First-principles data

Fe2BiSbO8 (space group Immm, orthorhombic), +2.4% uniaxial strain parallel to [100] / BLYP / net magnetization: 0.00 μ_B/atom
barium monoferrite (BaFe2S4) (space group I4/m, tetragonal) / DFT (r2SCAN) / net magnetization: 0.00 μ_B/atom
MnS (space group I-4m2) / r2SCAN+SOC / net magnetization: 0.00 μ_B/atom
Pt2Co5NiGe4 (space group Fmm2, orthorhombic) / DFT (r2SCAN) / net magnetization: 0.42 μ_B/atom
CoNi2Ga (space group P4/mmm) / PBEsol+SOC / net magnetization: 0.48 μ_B/atom
YCu (space group P63/mmc), on the lattice of YPt / DFT (PBEsol) / net magnetization: 0.00 μ_B/atom
corundum V2O3, (11-20) plane strained biaxially by -2% / DFT (r2SCAN) / net magnetization: 0.80 μ_B/atom
Fe3Ge (space group Pm-3m), -1.6% biaxial strain in the (001) plane / LDA+SOC / net magnetization: 1.55 μ_B/atom [measured: unstrained Fe3Ge (Pm-3m): net moment = 1.65 μB/atom (by magnetisation measurements)]
Mn2CoSn (space group F-43m, cubic), +2.4% uniaxial strain parallel to [111] / DFT (PBEsol) (remark: doubtful) / net magnetization: 0.75 μ_B/atom [measured: unstrained Mn2CoSn (F-43m): saturation moment per atom = 0.745 μB (polycrystal, 5 K, SQUID)]
TiFeNiAl (space group F-43m, cubic), (001) plane strained biaxially by +3% / WC / net magnetization: 0.11 μ_B/atom
FeTl3 (space group P42/mnm) / hybrid DFT (HSE06) / net magnetization: 0.74 μ_B/atom
CoAgNi4Ga2 (space group I4/mmm, tetragonal) / DFT (PBEsol) / net magnetization: 0.25 μ_B/atom
ScV3O6 (space group R3) / BLYP / net magnetization: 0.60 μ_B/atom
Heusler FeCo2Ge, -0.8% uniaxial strain parallel to [111] / DFT (r2SCAN) / net magnetization: 1.50 μ_B/atom [measured: unstrained FeCo2Ge (Heusler, Fm-3m): saturation moment per atom = 1.48 μB]
FeMn4 (space group I4/m, tetragonal), same cell size and shape as FeNi4 / DFT (PBEsol) / net magnetization: 0.10 μ_B/atom
MnPt8 (space group I4/mmm) / rev-vdW-DF2 / net magnetization: 0.51 μ_B/atom
BaIrF6 (space group R-3m), -1.5% biaxial strain in the (11-20) plane / DFT (PBEsol) / net magnetization: 0.12 μ_B/atom
NiMo3Se8 (space group R-3, rhombohedral) / v2-sregTM (remark: doubtful) / net magnetization: 0.33 μ_B/atom
NiCoS2 (space group P-4m2) / r2SCAN+SOC / net magnetization: 0.02 μ_B/atom
CuC4N2H4Cl2 (space group C2/m, monoclinic), at 1.5 GPa / PBEsol+D3(BJ) / net magnetization: 0.08 μ_B/atom
VRhSb (space group F-43m, cubic), at 7.5 GPa / SCAN / net magnetization: 0.33 μ_B/atom
BaMnSb (space group P4/nmm) / DFT (PBEsol) (remark: not the ground state) / net magnetization: 1.31 μ_B/atom
Mn3HgTe4 (space group P1, triclinic) / DFT (PBEsol) / net magnetization: 0.00 μ_B/atom
Mn2CoGa (space group F-43m, cubic), (111) plane strained biaxially by +0.8% / LAK / net magnetization: 2.00 μ_B/atom [measured: Mn2CoGa (F-43m): net moment = 0.512 μB/atom (at 2 K, by magnetometry, on a single crystal)]
HfVI6 (space group C2/m, monoclinic) / HSE06+D3(BJ) / net magnetization: 0.00 μ_B/atom
CsCoO2 (space group P4/nmm, tetragonal) / HISS (remark: not the ground state) / net magnetization: 1.00 μ_B/atom
FeRh4Ge3 (space group P4/mmm, tetragonal) / DFT (r2SCAN) / net magnetization: 0.51 μ_B/atom
Ag2TiCrS4 (space group P2/m, monoclinic), same cell size and shape as Na2TiCrS4 / DFT (r2SCAN) / net magnetization: 0.50 μ_B/atom
MgScCo2Ni2 (space group Imm2, orthorhombic) / PBEsol+SOC / net magnetization: 0.41 μ_B/atom
FePt2Ni (space group P4/mmm), -0.5% biaxial strain in the (001) plane / DFT (LDA) / net magnetization: 1.11 μ_B/atom
CrSiTe3 (space group R-3, rhombohedral), uniaxial ε_[1-100] = +2.4%, ε⊥ = 0 / rVV10 / net magnetization: 0.60 μ_B/atom [measured: unstrained CrSiTe3 (R-3): saturation moment per atom = 0.56 μB (single crystal, 2 K, vibrating sample magnetometry)]
MnRhPtAl (space group F-43m) / MS0 / net magnetization: 1.23 μ_B/atom